Calculated properties

With r²SCAN, we obtain for hexagonal Sc2SbBi (#194) (under biaxial strain of +0.5% in the (0001) plane) an a of 4.231 Å, a unit-cell edge length c of 13.76 Å, a crystallographic density D_x of 6.550 g/cm³, a mean nearest-neighbour (NN) spacing of 2.967 Å, a smallest first-neighbour distance of antimony of 2.945 Å and a longest center-to-vertex distance in the Sb coordination polyhedron of 2.945 Å.

Calculations on orthorhombic TaNbV2O10 (#38) with r²SCAN yield an a of 6.897 Å, a b-axis length of 6.915 Å, a unit-cell edge length c of 9.049 Å, a crystallographic density D_x of 4.123 g/cm³ and a mean nearest-neighbour (NN) spacing of 1.765 Å.

Calculations on SnSe (P21/m) with r²SCAN+rVV10 yield an a of 4.431 Å, a b-axis length of 4.160 Å, a unit-cell edge length c of 6.151 Å, a crystallographic density D_x of 6.122 g/cm³, a mean nearest-neighbour (NN) spacing of 2.758 Å and an average distance from Se to its 3 nearest neighbors of 2.791 Å. Experimentally, SnSe (orthorhombic distorted rock salt, Pnma) has a density of 6.18 g/cm³ (300 K).

Calculations on orthorhombic CoPSe (#31) with r²SCAN yield an a of 3.477 Å, a b-axis length of 4.606 Å, a unit-cell edge length c of 5.568 Å, a crystallographic density D_x of 6.289 g/cm³ and a mean nearest-neighbour (NN) spacing of 2.270 Å. Measurements on CoPSe (pyrite-type derivative, Pa-3) find a density of 6.29 g/cm³ (298 K, high-pressure modification, X-ray density).

With r²SCAN, we obtain for trigonal CsNaPbF6 (#149) an a of 5.920 Å, a unit-cell edge length c of 6.332 Å, a crystallographic density D_x of 4.122 g/cm³ and a mean nearest-neighbour (NN) spacing of 2.208 Å.

Calculations on 2H-ScCuO2 with r²SCAN yield an a of 3.225 Å, a unit-cell edge length c of 11.39 Å, a crystallographic density D_x of 4.546 g/cm³, a mean nearest-neighbour (NN) spacing of 1.902 Å, a smallest first-neighbour distance of scandium of 2.123 Å and a longest center-to-vertex distance in the Sc coordination polyhedron of 2.123 Å. Experiment gives ScCuO2 (P63/mmc) a = 3.218, c = 11.405 Å (250 K, diffraction).

Calculations on hexagonal MoN (#194) (at 6 GPa) with r²SCAN yield an a of 2.830 Å, a unit-cell edge length c of 11.34 Å, a crystallographic density D_x of 9.286 g/cm³, a mean nearest-neighbour (NN) spacing of 2.146 Å, a smallest first-neighbour distance of nitrogen of 2.128 Å and a longest center-to-vertex distance in the N coordination polyhedron of 2.199 Å. Experimentally, MoN (phase not stated) at ambient pressure has a density of 9180 kg/m³.

With r²SCAN, we obtain for rhombohedral Pb2Sn2S3Se (#166) an a of 4.204 Å, a unit-cell edge length c of 41.20 Å, a crystallographic density D_x of 6.532 g/cm³, a mean nearest-neighbour (NN) spacing of 2.954 Å, a smallest first-neighbour distance of selenium of 3.003 Å and a longest center-to-vertex distance in the Se coordination polyhedron of 3.003 Å.